Calculated properties

formula & space group & theory & remark & result & experiment \\
\hline
SrRhPdBi2 & P21/m & r²SCAN+rVV10 & - & wavelength of the dip in reflectivity 420 nm; reflectivity at the dip wavelength 31 % & - \\
Pu2K3SbTe6 & C2/m & r²SCAN+rVV10 & - & enthalpy of formation -1.2 eV atom⁻¹ & - \\
LaBi2O4Cl & P4/mmm & HSE06 hybrid DFT & - & calculated E_g^dir 2.76 eV; calculated energy gap including spin-orbit interaction 2.01 eV; calculated SOC-corrected minimum direct gap 2.59 eV & LaBi2O4Cl (P21/c): band gap = 2.79 eV (powder, optical absorption edge) \\
In2MnF4 & I4/mmm & r²SCAN+U & - & D_calc 4.95 g/cc & - \\
SrZn2As2O8 & P21/c & r2SCAN meta-GGA & - & C11 94.3 GPa; C12 50.5 GPa; C13 55.7 GPa; C22 104 GPa; C23 45.7 GPa; C33 72.2 GPa & - \\
Pd14CrSc & P4/mmm & r2SCAN meta-GGA & - & largest local spin moment inside an integration sphere 3.32 μ_B & - \\
Zr3Sn & Pmmn & r2SCAN meta-GGA & - & ε_1 at 633 nm 2.5; imaginary part of the dielectric function at 633 nm 23 & - \\
C5H9NO3S & P212121 & r²SCAN+rVV10 & - & average Bader volume of C 6.9 Å^3; average Bader volume of H 5.0 Å^3; average Bader volume of O 16.8 Å^3; average Bader volume of N 13.2 Å^3; average Bader volume of S 25.8 Å^3 & - \\
PdCsTe & C2/m & r²SCAN+rVV10 & - & bandwidth of hyperbolic dispersion 1.53 eV; ⟨ε_2^inter⟩ (800–2500 nm) 2.0 & - \\
Li4HP5O15 & P-1 & HSE06 hybrid DFT & - & calculated E_g^dir 8.02 eV; calculated energy gap including spin-orbit interaction 7.97 eV & - \\
C12H7BrCl2O3S & P-1 & r²SCAN+rVV10 & - & enthalpy of formation -0.2 eV atom⁻¹ & - \\
VKCl3 & P63/mmc & r²SCAN+U+rVV10 & - & magnetic transition temperature (MFA) 564 K; asymptotic Curie temperature -605 K & - \\
RuMg4Y9 & P63/mmc & r2SCAN meta-GGA & - & magnetization 0.035 T; spin polarization at E_F -5 % & - \\
AgCaP & P4/nmm & r2SCAN meta-GGA & - & per-atom electron population of the occupied Ag(4d) states 9.9; VBM-referenced center of mass of the occupied Ag 4d partial DOS -5.13 eV; per-atom electron population of the occupied P(3p) states 4.7; VBM-referenced center of mass of the occupied P 3p partial DOS -2.67 eV & - \\
PTeSe3 & P21/c & r²SCAN+rVV10 shifted to the HSE06 gap & - & calculated absorption threshold measured from the band-gap energy 0.21 eV; absorption threshold for vertical transitions at α = 10 μm⁻¹ 2.17 eV; 589 nm absorption coefficient due to k-conserving transitions 7.6 per μm; ideal solar cell efficiency for a 0.5 μm thick absorber with direct absorption only 25.2 % & - \\
La5GeBi4 & I4/m & r²SCAN+rVV10 & - & shortest La–Ge distance 3.15 angstrom; shortest La–Bi distance 3.28 angstrom & - \\
TiAcKS4 & P21/m & r²SCAN+rVV10 & - & ΔE(VB1–VB2) 0.03 eV & - \\
GdMo2SbO9 & C2/c & r2SCAN meta-GGA & - & ⟨q_Bader⟩(Gd) 2.32 e; ⟨q_Bader⟩(Mo) 2.75 e; ⟨q_Bader⟩(Sb) 2.02 e; ⟨q_Bader⟩(O) -1.09 e & - \\
CrCuRb2Se4 & Fddd & r²SCAN+rVV10 & - & atomic volume 28 Å³/atom & - \\
Ag2CeTeO6 & R-3 & r2SCAN meta-GGA & - & r2SCAN-calculated gap in the absence of spin-orbit effects 1.34 eV & - \\
defect chalcopyrite mercury thiogallate & I-4 & r2SCAN meta-GGA & - & electron effective mass m_n* (density of states) 0.22 mₑ; effective DOS N_c (T = 300 K) 2.6e+18 cm⁻³; energy distance from the lowest conduction band to the next 1.87 eV; hole mass 1.3 mₑ; hole DOS effective mass 3.3 mₑ; N_v at 300 K 1.5e+20 cm⁻³ & - \\
GaCu2BiSe4 & I-42m & r²SCAN+rVV10 & elastically unstable & D_calc 6.18 g/cc & - \\
Al4Au3Ba2Si & P-4m2 & r2SCAN meta-GGA & - & Im ε_inter at ħω = 0.5 eV 81; Im ε_inter at ħω = 0.75 eV 48; Im ε_inter at ħω = 1 eV 35; Im ε_inter at ħω = 1.25 eV 26; Im ε_inter at ħω = 1.5 eV 22; Im ε_inter at ħω = 2 eV 17 & - \\
C14H12ClNO2S & P-1 & r²SCAN+rVV10 & - & ΔE(VB1–VB2) 0.00 eV & - \\